MoRu2Ni (space group P4/mmm), Pd substituting for Ni, 1 in 8
functional: HISS
N(E) within ~0.4 eV of E_F: 0.391 states/eV per atom

Mo₈P₅ (space group Pm, No. 6)
functional: HISS
N(E) within ~0.4 eV of E_F: 0.379 states/eV per atom

Ca2Pd2In3, (110) film, about 8 Å thick (on the ordered crystal's own axes)
functional: DFT-HSE06
work function φ: 3.16 eV

Zr₆IrSb₂ (space group P31m, No. 157)
functional: SCAN+rVV10
N(E) within ~0.4 eV of E_F: 0.775 states/eV per atom

Co₅Al₆ (space group Immm, No. 71)
functional: MACE-MPA-0 (machine-learned potential)
K_0: 166 GPa

ZnTe(010) surface (space group Pmmn, No. 59), 13.2 Å thin film
functional: PBEsol+D3(BJ)
E_vac − E_CBM: 3.70 eV
observed: ZnTe (F-43m): electron affinity 3.53 eV

KCrO2 (space group P63/mmc), (11-20) surface, 4.6 Å film
functional: DFT-r2SCAN
remark: not the ground state
γ_surf: 1.35 J m-2

MgGa₂Se₂Te₂ (space group C2, No. 5)
functional: DFT-r2SCAN
theoretical bandgap: 1.96 eV

NiAu₂Zn(110) surface (space group P4mm, No. 99), 8.1 Å thin film
functional: DFT-HSE06
remark: doubtful: it includes the strain energy of another functional's geometry
γ_surf: 1.15 J m-2

Mo2Ru5 (space group R-3m), Au substituting for Ru (site 3 of 3), 20% Au
functional: v2-sregTM
N(E) within ~0.4 eV of E_F: 0.950 states/eV per atom

Ti₂CoIn(100) surface (space group C2/m, No. 12), 12.3 Å thin film
functional: DFT-PBEsol
work function φ: 3.02 eV

YPt₂Cu₂(100) surface (space group I4/mmm, No. 139), 3.7 Å thin film
functional: DFT-r2SCAN
average nearest-neighbor distance: 2.505 angstrom
distance between the top and bottom atomic planes of the slab: 2.251 angstrom
shortest nearest-neighbor distance: 2.369 angstrom

LaTaN₂O (space group Pmc2₁, No. 26)
functional: evGW0@r2SCAN
theoretical widest DOS gap near the Fermi level E_F: 1.775 eV
theoretical HOMO-LUMO gap: 1.775 eV
observed: LaTaN2O (C2/m): band gap 1.99 eV (powder, diffuse reflectance)

CrRh₅(010) surface (space group Cmmm, No. 65), 16.8 Å thin film
functional: DFT-PBEsol
work function φ: 4.97 eV

beta-W(311) surface, 3.6 Å thin film
functional: r2SCAN+SOC
N(E) within ~0.2 eV of E_F: 1.069 states/eV per atom

CsAuSe₃(110) surface (space group C2/c, No. 15), 11.0 Å thin film
functional: PBEsol+D3(BJ)
theoretical bandgap: 1.45 eV

TiWPt₂Si₄ (space group P4/mmm, No. 123), Nb_Ti, 1 of 4 replaced
functional: DFT-PBEsol
N(E) within ~0.4 eV of E_F: 0.493 states/eV per atom

rhombohedral beta-CuCNS, Sn_Cu, 1 of 8 replaced
functional: DFT-HSE06
remark: doubtful: differences from other cells or methods may come from unequal k-meshes, smearings or other settings
maximum atom-resolved spin moment: 0.325 Bohr magnetons

WRu5Al4 (space group P4/mmm)
functional: DFT-r2SCAN
N(E) within ~0.4 eV of E_F: 0.641 states/eV per atom

RbNaIrF6 (space group P312), neutral Na interstitial, 27-atom cell
functional: DFT-PBEsol
theoretical widest DOS gap near the Fermi level E_F: 2.581 eV
theoretical HOMO-LUMO gap: 0.000 eV

TiCo₆Al₅(010) surface (space group Cmmm, No. 65), 12.0 Å thin film
functional: HSE12
N(E) within ~0.2 eV of E_F: 0.181 states/eV per atom

AgAl (space group I4mm, No. 107), V_Ag⁰ (site 2 of 4), 24-atom supercell, Al-rich conditions
functional: DFT-r2SCAN
formation energy: 0.67 eV

Mo2P3As (space group Cm), (010) surface, 9.4 Å film
functional: DFT-r2SCAN
average nearest-neighbor distance: 2.310 angstrom
distance between the top and bottom atomic planes of the slab: 8.217 angstrom
shortest nearest-neighbor distance: 2.194 angstrom

CuGa₃P₂Se₂ (space group P4̄m2, No. 115)
functional: DFT-r2SCAN
formation enthalpy: -0.54 eV atom⁻¹

Ti₄MoC₅ (space group R3̄m, No. 166)
functional: DFT-HSE06
N(E) within ~0.4 eV of E_F: 0.179 states/eV per atom
shear modulus (VRH average): 218.2 GPa
E_VRH: 526.0 GPa
elastic constant C11: 592.9 GPa
elastic constant C12: 140.9 GPa
elastic constant C13: 159.4 GPa

ZrTi₆Sn₂Si₂ (space group R3m, No. 160)
functional: DFT-r2SCAN
formation enthalpy: -0.50 eV atom⁻¹

Ba₂CoNiGa₄ (space group P1̄, No. 2)
functional: PET-OMat-S (machine-learned potential)
K_0: 50 GPa

NiZrGeAs(100) surface (space group P4/nmm, No. 129), 3.7 Å thin film
functional: DFT-HSE06
theoretical bandgap: 0.00 eV

RhSbO₄(010) surface (space group P2₁/c, No. 14), 9.2 Å thin film
functional: DFT-r2SCAN
γ_surf: 1.57 J m-2

Ge₃Si (space group Pmmn, No. 59), V_Si⁰, supercell of 32 atoms
functional: DFT-r2SCAN
theoretical HOMO-LUMO gap: 0.000 eV

Zr₂Co₂Al(100) surface (space group Immm, No. 71), 4.0 Å thin film
functional: DFT-PBEsol
remark: doubtful
N(E) within ~0.2 eV of E_F: 0.740 states/eV per atom

NbW₃(110) surface (space group Fm3̄m, No. 225), 9.0 Å thin film
functional: HSE12s+SOC
work function φ: 4.76 eV